Simulation summary

Cs2TiI6 (Fm-3m), gap: HSE06 by the Bethe-Salpeter equation (on r2SCAN's bands, from HSE06's gap) => first optically allowed excitonic transition energy (using the HSE06 bandgap) 1.45 eV
Na₂BiO₃ (sodium bismuth oxide) (C2) by r2SCAN meta-GGA => volumetric mass density 6.09 g/cm^3, formation energy with respect to competing phases 20 meV atom⁻¹, cohesive energy Ec 3.66 eV per atom
lithium nitride (Fm3̄m) by r2SCAN+rVV10 => volumetric mass density 1.90 g/cm^3, formation energy with respect to competing phases 135 meV atom⁻¹, cohesive energy Ec 2.74 eV per atom [experimental value: Li3N (P6/mmm): density = 1.27 g/cm³]
Li₇Zn₂Si (lithium zinc silicide) (Imma), no spin by r2SCAN meta-GGA => calculated E_gap 0.0 eV
YCo₂Si₂ (yttrium cobalt silicide) (I4/mmm) by r2SCAN meta-GGA => net spin moment 0.0 μB/atom
Tm₃NbO₇ (thulium niobium oxide) (Amm2) by DFT (PBE) (remark: 4f levels left out) => calculated E_gap 2.6 eV
MnCrF₄ (manganese chromium fluoride) (I4₁md) by r2SCAN meta-GGA => V/N 13 A^3/atom
LaYI3 (C2/m) by HSE06 hybrid DFT => calculated minimum direct band gap 0.94 eV
Al1 As4 Cu1 Si2 (I4̄) by r2SCAN, on the structure from HSEsol, of the electrons alone, at long wavelengths => index of refraction computed with r²SCAN 3.436, r2SCAN birefringence 0.048
CuSO₄·H₂O (P1̄) by DFT (PBE) => V/N 11 A^3/atom [experimental value: volume = 9.69 Å³/atom (100 K, diffraction)]
Pr₄As₃ (praseodymium arsenide) (I4̄3d) by r2SCAN meta-GGA => volumetric mass density 6.95 g/cm^3, formation energy with respect to competing phases 48 meV atom⁻¹, DOS at the Fermi level 0.99 per eV per atom [experimental value: density = 7.196 g/cm³ (anti-Th3P4 type, X-ray diffraction)]
K1 O5 P1 Tc1 (P4₁22) by r2SCAN meta-GGA => largest atomic magnetic moment 1.42 Bohr magnetons, Js 0.00 T, energy by which FM order is favored over the best competing order -173 meV per magnetic atom
lead bromide (R3̄m) by vdW-DF-cx => calculated E_gap 2.5 eV [experimental value: PbBr2 (Pnma): optical gap = 3.97 eV (8 K, polarized reflectance)]
Ba2 Mn1 O6 Te1 (Fm3̄m), transition: Néel by r2SCAN linear response => Curie-Weiss temperature from linear response -271 K, spin-wave bandwidth (linear response) 21 meV, magnon velocity vm calculated by the linear-response method 13.1 km/s [experimental value: Curie-Weiss temperature = -168 K (from the magnetic susceptibility, on a powder)]
alpha-sodium ferrite (R3̄m) by r2SCAN meta-GGA => V/N 11 A^3/atom [experimental value: NaFeO2 (Pna21): volume = 13.60 Å³/atom (diffraction)]
Pr₂Lu₄O₉ (praseodymium lutetium oxide) (Cm) by r2SCAN meta-GGA => V/N 14 A^3/atom
F7 Li4 Sb1 (F4̄3m) by HSE06 hybrid DFT => calculated E_gap 5.7 eV
CePd2Sn2 (P4/nmm) by r2SCAN meta-GGA => V/N 22 A^3/atom
FeVO₃ (iron vanadium oxide) (R3̄) by r2SCAN meta-GGA => net spin moment 0.6 μB/atom [experimental value: FeVO3 (phase not stated): saturation moment per atom = 0.03 μB (4.2 K, at 11 kG, weak net moment, vibrating coil magnetometer)]
cesium tin fluoride (Cmcm) by rev-vdW-DF2 => E_f -2.6 eV per atom
NiWN₂ (nickel tungsten nitride) (P6₃/mmc), no spin by r2SCAN meta-GGA => E_f -0.2 eV per atom
Mg2Ni3O8 (C2/m) by r2SCAN+U => calculated E_gap 1.4 eV
RbScTiO₄ (rubidium scandium titanium oxide) (P2₁/m) by r2SCAN+rVV10 => calculated E_gap 3.4 eV
AgNiF₃ (silver nickel fluoride) (R3̄c) by r2SCAN+U fit to orders => magnon band width W_mag (fit to spin configurations) 51 meV, θCW (fit to energies of magnetic configurations) -208 K, magnon velocity vm by energy-mapping analysis 17.9 km/s, Néel temperature in the mean-field approximation from a fit to the energies of magnetic configurations 199 K
Cs₂CuMnCl₆ (cesium copper manganese chloride) (C2/m) by r2SCAN+U+rVV10 (remark: the magnetic order is undecided) => largest atomic magnetic moment 4.45 Bohr magnetons, Js 0.00 T, energy by which FM order is favored over the best competing order -7 meV per magnetic atom
LuBiO₃ (lutetium bismuth oxide) (R3c) by HSE06 hybrid DFT => calculated minimum direct band gap 4.38 eV
copper(I) iodide (P3m1) by HSE06+D3 => calculated E_gap 3.0 eV [experimental value: CuI (F-43m): band gap = 3.1 eV (approximate value)]
PdBe₃B₂ (palladium beryllium boride) (Imm2) by r2SCAN meta-GGA => calculated E_gap 0.0 eV
Nb2FeB2 (P4/mbm) by r2SCAN meta-GGA => calculated E_gap 0.0 eV
n = 3 Ruddlesden–Popper Sr₄Ti₃O₁₀ by G0W0 with the Bethe-Salpeter equation (from r2SCAN) (remark: estimated for the indirect exciton, with the direct one at 3.80 eV) => calculated optical energy gap from BSE on top of G0W0 3.37 eV [experimental value: Sr4Ti3O10 (I4/mmm): band gap = 3.39 eV (film, 49.3 nm, in the basal plane, ellipsometry and reflectivity)]
Gd2Co3Ga (R-3m) by r2SCAN meta-GGA => largest atomic magnetic moment 7.40 Bohr magnetons, Js 1.69 T
potassium hexafluoroarsenate (Fm3̄m) by PBE0 => E_f -2.6 eV per atom